AlGaInN$_3$ in Imm2, (001) in-plane biaxial strain of +3.6%
functional: r2SCAN
reciprocal of the direction-averaged inverse hole effective mass: 0.437 m_e
strain-induced change in total energy: 20.13 meV atom⁻¹
⟨σ$_∥$⟩ (tension positive): 7.090 GPa

Li$_2$SbNbO$_6$ in R-3
functional: r2SCAN
reciprocal of the direction-averaged inverse hole effective mass: 2.221 m_e
G$_{Hill}$: 108.5 GPa
polycrystalline Young's modulus (Hill): 264.4 GPa
c$_{11}$: 288.1 GPa
c$_{12}$: 55.02 GPa

WMoSrBaO$_8$ in I-4, at the lattice parameters of BaCaMoWO$_8$
functional: r2SCAN
remark: doubtful
reciprocal of the direction-averaged inverse hole effective mass: 2.598 m_e

Ag$_4$FCl$_3$ in P4/mmm, (110) in-plane biaxial strain of +1%
functional: PBE+D3(BJ)
reciprocal of the direction-averaged inverse hole effective mass: 0.671 m_e

MoO2Br2 in Cc, +1.5% shear strain between [001] and [010]
functional: rev-vdW-DF2
reciprocal of the direction-averaged inverse hole effective mass: 1.384 m_e
strain-induced change in total energy: 0.369 meV atom⁻¹
shear stress σ$_s$: 0.348 GPa

Al$_3$BN$_4$ in Pm
functional: PBE
reciprocal of the direction-averaged inverse hole effective mass: 0.833 m_e

W2Mo2S3Se5 in Pm, -1.2% biaxial strain in the (001) plane
functional: GFN1-xTB (tight binding)
reciprocal of the direction-averaged inverse hole effective mass: 1.146 m_e
strain-induced change in total energy: 3.254 meV atom⁻¹
⟨σ$_∥$⟩ (tension positive): -2.370 GPa

Al$_2$InScO$_6$ in R3
functional: PBEsol
remark: doubtful
reciprocal of the direction-averaged inverse hole effective mass: 4.849 m_e

AlGa$_2$As$_3$ in Imm2
functional: LDA (VWN)
reciprocal of the direction-averaged inverse hole effective mass: 0.079 m_e

Na$_2$SO$_4$-V
functional: rSCAN
remark: doubtful
reciprocal of the direction-averaged inverse hole effective mass: 4.156 m_e

Sn$_3$SSe$_5$ in R3, (0001) in-plane biaxial strain of -0.75%
functional: PBE+D3
reciprocal of the direction-averaged inverse hole effective mass: 0.672 m_e
strain-induced change in total energy: 1.035 meV atom⁻¹
⟨σ$_∥$⟩ (tension positive): -0.833 GPa

Mg2TlAlCl8 in Cmmm, at 0.5 GPa
functional: PBE+D3
reciprocal of the direction-averaged inverse hole effective mass: 0.624 m_e

Ga$_4$SeS$_3$ in P3m1, (0001) in-plane biaxial strain of +0.5%
functional: PBEsol+D3
reciprocal of the direction-averaged inverse hole effective mass: 0.307 m_e
strain-induced change in total energy: 0.315 meV atom⁻¹
⟨σ$_∥$⟩ (tension positive): 0.650 GPa

cubic PbCsBr$_3$
functional: LDA (VWN)
reciprocal of the direction-averaged inverse hole effective mass: 0.152 m_e
measured: PbCsBr3 (Pnma): hole mass 0.24 m_e (single crystal, angle-resolved photoelectron spectroscopy)

TaPb$_2$YO$_6$ in Pmm2
functional: mBJ
remark: doubtful
reciprocal of the direction-averaged inverse hole effective mass: 0.826 m_e

Al$_3$Sc$_4$N$_7$ in R-3m, (0001) in-plane biaxial strain of -3%
functional: r2SCAN
reciprocal of the direction-averaged inverse hole effective mass: 0.503 m_e
strain-induced change in total energy: 35.16 meV atom⁻¹
⟨σ$_∥$⟩ (tension positive): -19.26 GPa

NbAlO$_4$ in P-4m2
functional: LDA
remark: doubtful
reciprocal of the direction-averaged inverse hole effective mass: 1.075 m_e

ZrSSe, free-standing 2D crystal, +3% in-plane biaxial strain
functional: GFN1-xTB (tight binding)
reciprocal of the direction-averaged inverse hole effective mass: 0.557 m_e
strain-induced change in total energy: 14.70 meV atom⁻¹
average in-plane stress (tensile positive): 1.752 N/m

AlGa$_2$ScO$_6$ in R3
functional: WC
remark: doubtful
reciprocal of the direction-averaged inverse hole effective mass: 2.034 m_e

Li4YTaO6 in C2
functional: PBE
reciprocal of the direction-averaged inverse hole effective mass: 1.786 m_e

NaH2N in I-4, at 2 GPa
functional: r2SCAN
remark: doubtful
reciprocal of the direction-averaged inverse hole effective mass: 4.826 m_e

beta-Y2Si2O7 in C2/m
functional: PBE
remark: doubtful
reciprocal of the direction-averaged inverse hole effective mass: 2.547 m_e

CsO3Cl in Pnma, +1.2% biaxial strain in the (001) plane
functional: r2SCAN
remark: doubtful
reciprocal of the direction-averaged inverse hole effective mass: 5.444 m_e

SnGeO4 in P21/c
functional: LDA
reciprocal of the direction-averaged inverse hole effective mass: 1.632 m_e